DFT results

Task: estimate the r2SCAN result for trigonal LaMnO<sub>6</sub>Sb [#149].
Answer: calculated bandgap energy 2.65 eV

Task: estimate the SevenNet-0 (machine-learned potential) result for MnNi3Ga2 [P-3m1] (-1.5% biaxial strain in the (0001) plane).
Answer: lowest optical-branch frequency at the BZ center (negative for an imaginary mode) 81.51 cm-1

Q: What does PBEsol+DMFT give for trigonal HfMn<sub>2</sub>Pt<sub>9</sub> [#164]?
A: The calculated bandgap energy is 0.00 eV.

Q: What does PBEsol give for rhombohedral C<sub>2</sub>NbV<sub>2</sub> [#166] (remark: without LO-TO splitting)?
A: The highest-frequency Γ mode without LO–TO splitting is 645 cm-1.

Task: estimate the HSE06 result for BaSrCaRuO6 [I-4, No. 82].
Answer: frequency of the highest optical mode at Γ in the computed cell 775.1 cm-1 and highest spin moment of any atom 1.164 Bohr magnetons

Q: What does r2SCAN+rVV10 give for AcCuSeO6 [#149]?
A: The formation enthalpy is -1.64 eV atom⁻¹.

Task: estimate the PBEsol result for rhombohedral BiI<sub>6</sub>InRb<sub>2</sub> [#146] (at 1 GPa) (remark: without LO-TO splitting).
Answer: highest-frequency Γ mode without LO–TO splitting 117 cm-1

Q: What does WC give for tetragonal CSc<sub>2</sub>ZnZr [#123]?
A: The density of electronic states g(E) within roughly 0.4 eV on either side of the Fermi level is 0.849 states/eV per atom.

Q: What does HSE06 give for Be2Cd3Se5 [R3m]?
A: The calculated smallest valence-to-conduction band gap at the same k-point is 1.855 eV.

Task: estimate the r2SCAN result for tetragonal AgCo<sub>2</sub>Ta [#123] (on the lattice of TaAgAl2).
Answer: density of electronic states g(E) within roughly 0.2 eV on either side of the Fermi level 0.895 states/eV per atom, avg. Fermi velocity v<sub>F</sub> 3.972 10⁵ m/s, Drude ħω_p (rms average over x, y and z) 5.359 eV, intraband plasma frequency ω<sub>p</sub> (E ∥ ab) 5.790 eV, bare c-axis plasma frequency ω<sub>p</sub>,c 4.369 eV and (ρλ)_avg over directions 8.113 10⁻¹⁶ Ω m²

Task: estimate the HSE06 result for rhombohedral GeN<sub>3</sub>Sr<sub>3</sub> [#148] (on the lattice of Ca3GeN3).
Answer: calculated bandgap energy 0.74 eV

Q: What does PET-OMAD-S (machine-learned potential) give for YWN3 [P21/m]?
A: The K<sub>0</sub> is 86 GPa.

Task: estimate the PET-MAD-S 1.6 (machine-learned potential) result for trigonal Cd<sub>3</sub>Se<sub>2</sub>Te<sub>4</sub>Zn<sub>3</sub> [#156].
Answer: arithmetic mean of the Voigt and Reuss shear moduli 17.73 GPa, Hill-averaged Young's modulus 46.86 GPa, single-crystal elastic constant C11 65.64 GPa, single-crystal elastic constant C12 31.31 GPa, single-crystal elastic constant C13 28.30 GPa and single-crystal elastic constant C33 89.40 GPa

Q: What does CHGNet 0.3.0 (machine-learned potential) give for monoclinic Mg<sub>2</sub>NbO<sub>3</sub> [#12] (on the lattice of Mg2VO3) (remark: doubtful)?
A: The frequency of the highest optical mode at Γ in the computed cell is 559.3 cm-1.

Q: What does PET-OMat-S (machine-learned potential) give for CaPtSiGe2 [I4mm] (+2.4% biaxial strain in the (110) plane, other dimensions held)?
A: The energy difference ΔE with respect to the unstrained lattice is 12.90 meV/atom and the average of the two in-plane principal stresses (tension taken as positive) is 4.126 GPa.

Task: estimate the HSE06 result for trigonal Al<sub>3</sub>Rh<sub>2</sub> [#164].
Answer: formation enthalpy -1.01 eV atom⁻¹

Q: What does r2SCAN give for Pb3S2Se [C2/c] (-2.4% biaxial strain in the (001) plane) (remark: without LO-TO splitting)?
A: The highest-frequency Γ mode without LO–TO splitting is 216 cm-1.

Task: estimate the PBEsol result for monoclinic AgCuS<sub>6</sub>Sc<sub>2</sub>Sn<sub>2</sub> [#8] (+2% uniaxial strain along [100], other dimensions held).
Answer: energy difference ΔE with respect to the unstrained lattice 1.386 meV/atom and uniaxial stress (tension positive) 1.070 GPa

Task: estimate the HSE06 result for wurtzite-stannite CdCu<sub>2</sub>Se<sub>4</sub>Si (+4.5% shear strain between [100] and [001]) (remark: without LO-TO splitting).
Answer: highest-frequency Γ mode without LO–TO splitting 429 cm-1

Task: estimate the r2SCAN result for Mg2Zn5S7 [R3m].
Answer: directionally averaged hole effective mass (harmonic mean) 0.601 m₀

Task: estimate the HSE06 result for rhombohedral As<sub>3</sub>Ga<sub>5</sub>N<sub>2</sub> [#160].
Answer: formation enthalpy -0.12 eV atom⁻¹

Q: What does r2SCAN give for SnPbGe3Si3 [Pm]?
A: The frequency of the highest optical mode at Γ in the computed cell is 365.4 cm-1 and the formation energy referenced to the Amm2 phases of Sn<sub>2</sub>Ge<sub>3</sub>Si<sub>3</sub> and Pb<sub>2</sub>Ge<sub>3</sub>Si<sub>3</sub> is 2.135 meV/atom.

Q: What does r2SCAN give for trigonal F<sub>6</sub>HgInRb [#149]?
A: The electron effective mass is 0.73 m₀.

Task: estimate the PBE0 result for trigonal ClFeO<sub>6</sub>Rb [#149] (remark: without LO-TO splitting).
Answer: highest-frequency Γ mode without LO–TO splitting 851 cm-1

Q: What does PBEsol give for tetragonal AlAuTi [#107]?
A: The θ<sub>D</sub> from elastic constants is 337.4 K.

Task: estimate the PBEsol result for FeGe2 [I4/mcm] (-1.6% uniaxial strain along [001]).
Answer: mean atomic volume 13.6 Å3/atom

Q: What does HSE06 give for trigonal CSc<sub>2</sub> [#164] (+1% biaxial strain in the (0001) plane, other dimensions held)?
A: The calculated bandgap energy is 0.00 eV.

Task: estimate the PET-MAD-S 1.6 (machine-learned potential) result for LiInS [Cmcm].
Answer: arithmetic mean of the Voigt and Reuss shear moduli 20.44 GPa, Hill-averaged Young's modulus 51.65 GPa, isotropic Poisson ratio (VRH) 0.263, polycrystalline longitudinal elastic wave velocity v<sub>l</sub> 4.111 km s⁻¹, v<sub>t</sub> (polycrystal) 2.330 km s⁻¹ and θ<sub>D</sub> from elastic constants 272.8 K

Experimentally, unstrained CuLuSi (P63/mmc) has a volume of 17.33 Å³/atom (diffraction).
Task: estimate the LDA result for hexagonal CuLuSi [#186] (+2% biaxial strain in the (0001) plane).
Answer: mean atomic volume 16.5 Å3/atom

Q: What does PBEsol give for La6N2O2SeS3 [Cm]?
A: The formation enthalpy is -2.38 eV atom⁻¹.

Task: estimate the HSE06 result for trigonal CsHNaP [#156] (at 3 GPa).
Answer: calculated smallest valence-to-conduction band gap at the same k-point 2.506 eV

Q: What does PBEsol give for triclinic CdMgTe<sub>3</sub>Zn [#1]?
A: The lowest optical-branch frequency at the BZ center (negative for an imaginary mode) is 33.23 cm-1, the relative permittivity ε<sub>r</sub> (electronic contribution, averaged over directions) is 7.623 and the static refractive index n(0) averaged over directions is 2.761.